First-principles data

Task: estimate the vdW-DF3-opt2 result for Nb3Ir [Pm-3n, no. 223].
Answer: V/N 16.9 Å^3/atom
When Nb3Ir (Pm-3n) is measured, the volume is 16.92 Å³/atom (diffraction).

Task: estimate the HSE result for SrMn2As2 [P-3m1, no. 164].
Answer: calculated electronic band gap 1.10 eV

Q: What does revPBE give for 1T-ZrS2 (remark: it relaxed far from the starting structure)?
A: The clamped-ion dielectric permittivity ε(∞) is 5.84.
In the lab, it shows an electronic permittivity of 9.23 (CdI2 type, in the basal plane, 298 K, infrared reflectance).

Q: What does BLYP give for Cs2Ba3(P2O7)2 [P2_12_12_1, no. 19]?
A: The calculated minimum direct band gap is 4.61 eV.

Task: estimate the B3LYP result for ZrSeS [P3m1, no. 156] (remark: it relaxed far from the starting structure).
Answer: lattice parameter along the a axis 3.800 Å and c 10.232 Å

Q: What does rVV10 give for AlSb [F-43m]?
A: The V/N is 30.5 Å^3/atom.
In experiments on AlSb (F-43m), the volume is 28.86 Å³/atom (diffraction).

Task: estimate the BEEF-vdW result for hexagonal Pd2Ge [P-62m, no. 189].
Answer: total magnetic moment per atom 0.00 μB per atom

Q: What does PBE0 give for demicheleite-(Br) (BiSBr) [Pnma]?
A: The calculated minimum direct band gap is 3.42 eV.
Experiment gives BiSBr (Pnma) a smallest direct gap of 2.25 eV (nanostructure, optical absorption).

Task: estimate the GGA-PBEsol result for Mn2O3 [Pbca].
Answer: formation energy per atom -1.62 eV/atom
In experiments on it, the formation enthalpy is -958 kJ/mol (orthorhombic).

Task: estimate the G0W0 from PBE result for P-phase NaNbO3 (on the r2SCAN structure).
Answer: calculated minimum direct band gap 4.11 eV
Measurements on it find a smallest direct gap of 4.45 eV (295 K, spectroscopic ellipsometry).

Task: estimate the DFT-LDA result for Sr(NO3)2 [Pa-3, no. 205].
Answer: shear modulus of a randomly oriented polycrystal 17.1 GPa, Young's modulus of a randomly oriented polycrystal 45.6 GPa, orientation-averaged Poisson's ratio 0.335, elastic stiffness coefficient c11 59.5 GPa, elastic stiffness coefficient c12 39.2 GPa and elastic stiffness coefficient c13 39.2 GPa
Measurements on Sr(NO3)2 (Pa-3) find a shear modulus of 11.5 GPa (293 K, Hill average of single-crystal elastic constants), a Young's modulus of 30.9 GPa (293 K, Hill average of single-crystal elastic constants), a Poisson's ratio of 0.347 (293 K, Hill average of single-crystal elastic constants), a C11 of 42.5 GPa (at 293 K) and a C12 of 29.46 GPa (298 K).

Q: What does PBE0 give for K3SbS4 [Cmc21] (remark: the highest polar mode's)?
A: The frequency of the q = 0 transverse optical mode is 387 1/cm.

Task: estimate the vdW-DF3-opt2 result for rock-salt LaS [Fm-3m, no. 225].
Answer: frequency of the q = 0 transverse optical mode 266 1/cm

Task: estimate the r²SCAN result for Cr2(SO4)3 [R-3].
Answer: V/N 12.4 Å^3/atom
Measurements on Cr2(SO4)3 (R-3) find a volume of 12.30 Å³/atom (diffraction).

Q: What does optB86b-vdW give for α-MnMoO4 [C2/m]?
A: The formation energy per atom is -1.95 eV/atom.
Experimentally, it has a formation enthalpy of -1191.6 kJ/mol (monoclinic, 298 K).

Q: What does r2SCAN+rVV10 give for HfAu2 [I4/mmm, no. 139]?
A: The lattice parameter along the a axis is 3.534 Å and the c is 8.696 Å.
Measurements on it find a = 3.52 Å (MoSi2 type).